Compound  Symmetry  Case  Functional  Result  observed
In$_2$MnSe$_6$Zr$_2$  C2/m, monoclinic  (110) slab, slab thickness = 10.9 Å  HLE16  ionisation energy 6.2 eV  -
CuIn$_2$La  Cmcm, orthorhombic  -  DFT-PBEsol  bulk modulus B$_0$ 70 GPa  -
AlCoCuNi  F-43m, cubic  Ge on the Al site, 1 in every 8 substituted  TM  D(E) averaged from about 0.4 eV below to about 0.4 eV above E$_F$ 0.814 states/eV per atom  -
CuMg$_5$  P-62m, hexagonal  (10-10) slab, slab thickness = 13.8 Å  DFT (LDA)  work function 3.5 eV  -
MnFeB3  Cmcm  -  DFT-r2SCAN  cell length a 2.938 Å; lattice parameter b 17.94 Å; unit-cell edge length c 2.945 Å; density 6.128 g cm⁻³; nearest-neighbor distance averaged over all atoms 1.909 Å; shortest nearest-neighbor distance 1.711 Å  -
Ga$_6$LaY$_2$  P-31m, trigonal  neutral La-on-Y antisite, cell size N$_{atoms}$ = 27  MGGAC  D(E) averaged from about 0.4 eV below to about 0.4 eV above E$_F$ 0.397 states/eV per atom  -
NbW$_2$  P2$_1$/m, monoclinic  -  DFT-r2SCAN  atomic volume 17 Å^3/atom  -
Pb$_2$SeTe  P4/nmm, tetragonal  -  DFT-HSE06  theoretical largest spacing between adjacent energy levels near the Fermi level 0.834 eV; theoretical energy separation between the highest filled and lowest empty states 0.834 eV  PbSe0.5Te0.5 (alloy, Fm-3m): band gap = 0.3 eV (300 K, optical gap)